DFT results

K2Te (space group Fm-3m), Sb substituting for Te, 1 in 8 by DFT (PBE) (remark: doubtful) => M_tot per cell 1 Bohr magnetons
α-PbF2 (space group #62), (010) surface plane, 7.7-Å-thick slab by HSE06@PBE => calculated band gap 5.73 eV [experiment: bulk PbF2 (Fm-3m): band gap 5.84 eV (298 K, reflectance)]
Zn4S3Se (space group #8), (010) surface plane, 9.6-Å-thick slab by DFT (LDA) => conduction band minimum below the vacuum level 3.71 eV
HgZnTe2 (space group #160), (11-20) surface plane, 6.7-Å-thick slab by r²SCAN+D4 (remark: doubtful: it includes the strain energy of another functional's geometry) => surface energy 0.30 J m⁻²